Crystal  Space group  System  Method  Remark  Result  measured
β-LiAl  Fd-3m, cubic  (111)-plane biaxial strain: +1%  DFT (PBE)  without LO-TO splitting  highest Γ-point phonon frequency 382 cm^-1  -
monoclinic Sr2Fe2GeO7  P21, monoclinic  -  PBE+U  -  magnetic moment 0.0 μB per atom  -
orthorhombic AlNbO4  Pnc2, orthorhombic  (100)-plane biaxial strain: -2.25%  DFT (PBEsol)  -  volume per atom 10 A^3/atom  -
rhombohedral GeBi2Te4  R-3m, rhombohedral  at 8 GPa  rVV10  -  volume per atom 29 A^3/atom  GeBi2Te4 (R-3m) at ambient pressure: volume = 29.61 Å³/atom (diffraction)
orthorhombic NaBiS2  Fdd2, orthorhombic  -  DFT (PBEsol)  -  theoretical minimum direct band gap 1.015 eV  NaBiS2 (alloy, Fm-3m): band gap = 1.4 eV (nanostructure, optical absorption)
cubic ZrS2  Fm-3m, cubic  -  GFN1-xTB (tight binding)  -  volume per atom 20 A^3/atom  -
Cu2NiSn  F-43m  -  DFT (PBEsol)  -  theoretical electronic band gap 0.0 eV  -
layered perovskite La2Ag2Ti3O10  -  -  DFT-LDA  -  volume per atom 12 A^3/atom  volume = 12.43 Å³/atom (diffraction)
orthorhombic CoNiGe2  Pmc21, orthorhombic  -  DFT-LDA  -  volume per atom 13 A^3/atom  -
tetragonal ZnSn2PbO4  I4mm, tetragonal  -  SevenNet-l3i5 (machine-learned potential)  -  volume per atom 19 A^3/atom  -
hexagonal TaN  P63/mmc, hexagonal  -  DFT (PBEsol)  -  average DOS within approximately ±0.2 eV of the Fermi level 0.218 states/eV per atom; polycrystalline shear modulus in the Voigt-Reuss-Hill approximation 229.8 GPa; isotropic Young's modulus in the Voigt–Reuss–Hill (VRH) scheme 567.7 GPa; C11 601.2 GPa; C12 254.9 GPa; C13 172.8 GPa  TaN (hcp): Young's modulus = 575.6 GPa
orthorhombic HfWFe2  Pmmm, orthorhombic  at the lattice parameters of HfWRu2  DFT (PBE)  -  magnetic moment 0.6 μB per atom  -
orthorhombic Sr4Fe6O13  Fmm2, orthorhombic  -  PBE+U  -  highest spin magnetic moment among all atomic sites 4.210 μB  -
monoclinic SnSi2O6  C2, monoclinic  (001)-plane biaxial strain: -2.25%  DFT (PBE)  -  me* 0.62 mₑ  -
hexagonal MgCuO2  P-6m2, hexagonal  -  DFT-LDA  -  volume per atom 11 A^3/atom  -
NiPt  R-3m  -1% biaxial strain in the (0001) plane  DFT (PBE)  doubtful  E(ε) − E(0) 3.816 meV/atom  -